{"formula": "monoclinic InAl3PAs3", "sg": "Pm", "xc": "DFT (PBEsol)", "E_form [eV/atom]": -0.4}
{"formula": "trigonal In2AlP3", "sg": "P3m1", "xc": "DFT (PBE)", "E_form [eV/atom]": -0.4}
{"formula": "tetragonal MgGd2Ge2", "sg": "P4/mbm", "xc": "PBE+U", "E_form [eV/atom]": -0.7}
{"formula": "orthorhombic Ti3TaAl8", "sg": "Imm2", "xc": "vdW-DF-C09", "remark": "doubtful: it includes the strain energy of another functional's geometry", "E_form [eV/atom]": -0.4}
{"formula": "cubic PtGe", "sg": "P213", "xc": "PET-MAD-S 1.6 (machine-learned potential)", "E_form [eV/atom]": -0.3, "experiment": "PtGe (Pnma): formation enthalpy -91 kJ/mol, or -0.47 eV per atom (by direct synthesis calorimetry)"}
{"formula": "rhombohedral Ni3TeO6", "sg": "R3", "xc": "DFT (PBEsol)", "E_form [eV/atom]": -0.8, "experiment": "formation enthalpy -1265 kJ/mol (powder, 298 K, transpiration vapour pressure)"}
{"formula": "tetragonal Ca2ZrTiO6", "sg": "P4/mmm", "xc": "rSCAN", "remark": "doubtful: it includes the strain energy of another functional's geometry", "E_form [eV/atom]": -3.4}
{"formula": "hexagonal Ga2SbBr", "sg": "P-6m2", "xc": "rev-vdW-DF2", "E_form [eV/atom]": -0.2}
{"formula": "triclinic YTaBr7F", "sg": "P1", "xc": "PBE+D3(BJ)", "E_form [eV/atom]": -1.7}
{"formula": "PbZnTe2", "sg": "R3m", "xc": "DFT (PBE)", "E_form [eV/atom]": -0.3}
{"formula": "trigonal Ti3Cr3Al2C4", "sg": "P-3m1", "xc": "DFT (PBEsol)", "E_form [eV/atom]": -0.5}
{"formula": "tetragonal Sr3Fe2O5Br2", "sg": "I4/mmm", "xc": "PBE+D3(BJ)", "E_form [eV/atom]": -2.2}